1. Hf-Zr-Co-Ni compound HfZrCoNi (F-43m): r2SCAN calculated band gap with spin-orbit coupling 0.00 eV
2. Sc-Ir-Pd compound Sc4Ir3Pd (P4/mmm): r2SCAN calculated band gap with spin-orbit coupling 0.00 eV
3. Y-Rh-Cu-Au compound YRhCuAu (Pmmm): r2SCAN calculated band gap with spin-orbit coupling 0.00 eV
4. Ca-Au-Al compound Ca2Au4Al3 (Cmce): r2SCAN calculated band gap with spin-orbit coupling 0.00 eV
5. InCu2Bi2O4Se2 (I4/mmm): r2SCAN+rVV10 calculated band gap with spin-orbit coupling 0.00 eV
6. ScGeTe4 (Cmc21): HSE06 calculated band gap with spin-orbit coupling 0.00 eV
7. ZrGeTe (P4/nmm): HSE06 calculated band gap with spin-orbit coupling 0.00 eV; vs experimental value: band gap = 0 eV (tetragonal ZrSiS-type (PbFCl-type), metallic, no gap)
8. La4BiSb3 (I4/mmm): HSE06 calculated band gap with spin-orbit coupling 0.00 eV
9. Pd-Pt-Zn compound Pd12PtZn3 (P4/mmm): r2SCAN calculated band gap with spin-orbit coupling 0.00 eV
10. lanthanum yttrium antimonide (LaY3Sb4) (Cmmm): HSE06 calculated band gap with spin-orbit coupling 0.00 eV
11. nickel cobalt neptunium oxide (Ni2CoNpO8) (Cmmm): r2SCAN+U calculated band gap with spin-orbit coupling 0.00 eV
12. Sc2PtSn (P21/m): r2SCAN calculated band gap with spin-orbit coupling 0.00 eV
13. hafnium tin sulfide (Hf4SnS8) (R-3m): HSE06 calculated band gap with spin-orbit coupling 0.00 eV
14. indium gallium sulfide (In4GaS6) (Cc): HSE06 calculated band gap with spin-orbit coupling 0.00 eV
15. lanthanum rhodium zinc antimonide (La2Rh4ZnSb3) (P-4m2): r2SCAN calculated band gap with spin-orbit coupling 0.00 eV
16. FeAcPH (P4/nmm): r2SCAN calculated band gap with spin-orbit coupling 0.00 eV
17. Cu2Au4Al (I4/mmm): r2SCAN calculated band gap with spin-orbit coupling 0.00 eV
18. calcium zinc antimonide (Ca11ZnSb9) (Iba2): r2SCAN+rVV10 calculated band gap with spin-orbit coupling 0.00 eV
19. Ca-Pd-Bi compound CaPd5Bi2 (Immm): r2SCAN calculated band gap with spin-orbit coupling 0.00 eV
20. tin niobium sulfide (SnNb6S8) (P-3): HSE06 calculated band gap with spin-orbit coupling 0.00 eV
21. SrPdAuGa2 (P4/nmm): r2SCAN calculated band gap with spin-orbit coupling 0.00 eV
22. strontium platinum phosphide (Sr2PtP2) (C2/m): HSE06 calculated band gap with spin-orbit coupling 0.00 eV
23. HfFe4B (P6/mmm): r2SCAN calculated band gap with spin-orbit coupling 0.00 eV
24. Y6Ge3TeSe2 (C2/m): HSE06 calculated band gap with spin-orbit coupling 0.00 eV
25. Cs4Rb3AgF8 (C2/m): HSE06 calculated band gap with spin-orbit coupling 5.07 eV
26. potassium protactinium uranium sulfide (K3PaU2S6) (C2/m): r2SCAN+rVV10 calculated band gap with spin-orbit coupling 0.00 eV
27. ordered SnTe0.75Se0.25 (Cmmm): HSE06 calculated band gap with spin-orbit coupling 0.00 eV
28. Sc-Ga-Bi compound Sc10Ga3Bi3 (P-62m): r2SCAN calculated band gap with spin-orbit coupling 0.00 eV
29. Mg2MnPd4Sb (R-3m): r2SCAN calculated band gap with spin-orbit coupling 0.00 eV
30. Ni-Pt compound NiPt (I41/amd): r2SCAN calculated band gap with spin-orbit coupling 0.00 eV; vs experimental value: Pt0.5Ni0.5 (alloy, disordered fcc, Fm-3m): band gap = 0 eV (a metal, no gap)
31. Ca3GaSn3 (C2/m): r2SCAN calculated band gap with spin-orbit coupling 0.00 eV
32. palladium tin telluride (Pd4SnTe) (Cmcm): HSE06 calculated band gap with spin-orbit coupling 0.00 eV